Ag3AsS4 (space group Pmn21) by r2SCAN meta-GGA -> cell volume per atom 22.6 Å³/atom; vs observed: volume = 22.33 Å³/atom (diffraction)
Pr2O2S (space group P-3m1) by r2SCAN meta-GGA -> cell volume per atom 18.5 Å³/atom
monoclinic Sn4AgAuNiCo (space group #8) by r2SCAN meta-GGA -> cell volume per atom 19.5 Å³/atom
rhombohedral U2SO3Cl4 (space group #160) by rVV10 -> cell volume per atom 21.7 Å³/atom
Ta2V3Mo (space group R-3m) by DFT (PBEsol) -> cell volume per atom 15.1 Å³/atom
monoclinic Pd4PtRh (space group #12) by PET-MAD-S 1.6 (machine-learned potential) -> cell volume per atom 14.9 Å³/atom
Sc3Cu2Al (space group P4/mmm) by r2SCAN meta-GGA -> cell volume per atom 17.8 Å³/atom
orthorhombic digallium pentatelluride (space group #36) by r2SCAN+D3(BJ) -> cell volume per atom 32.4 Å³/atom
hexagonal NbBC (space group #187) by PET-OMAD-S (machine-learned potential) -> cell volume per atom 9.1 Å³/atom
rhombohedral Tl2Zn3Se6 (space group #146) by WC -> cell volume per atom 26.0 Å³/atom
AlIn2GaSe2S2 (space group Cm) by PET-MAD-S 1.6+D3(BJ) (machine-learned potential) -> cell volume per atom 24.5 Å³/atom
monoclinic Zr2Te (space group #12) by PET-OMat-S (machine-learned potential) -> cell volume per atom 25.1 Å³/atom
monoclinic Sn5CdTe5S (space group #8) by r2SCAN meta-GGA -> cell volume per atom 31.4 Å³/atom
CdHgS2 (space group Pna21) by DFT (PBEsol) -> cell volume per atom 25.0 Å³/atom
monoclinic Al5Cu4Co (space group #12) by r2SCAN meta-GGA -> cell volume per atom 13.4 Å³/atom
tetragonal ZrGe5N8 (space group #82) by PET-MAD-S 1.6 (machine-learned potential) -> cell volume per atom 12.0 Å³/atom